First-principles data

Compound, Space group, System, Functional, Volume [Å³/atom], measured
FeB-type HfSi, "Pnma, No. 62", -, GGA-PBEsol, 16.7, volume = 16.97 Å³/atom (diffraction)
Rh3IrAl4, "P4/mmm, No. 123", pressurized to 2.5 GPa, LAK, 13.4, -
hcp Ru, "P63/mmc, No. 194", -1.6% equibiaxial strain in (0001), EAM (force field), 13.4, unstrained Ru (P63/mmc): volume = 13.57 Å³/atom (diffraction)
Ti6Nb3FeRu2, Cmmm, -3% uniaxial strain along [100], r²SCAN, 15.7, -
K2H2Te, "C2/c, No. 15", -, PBEsol+D3(BJ), 24.5, -
Mg7Pb, "P-6m2, No. 187", -, GGA-PBEsol, 23.1, -
Ti3Cu2Al, "P4/mmm, No. 123", -, r²SCAN, 14.7, -
BaNiPb2, Cmcm, -1% uniaxial strain along [100], GGA-PBEsol, 27.2, -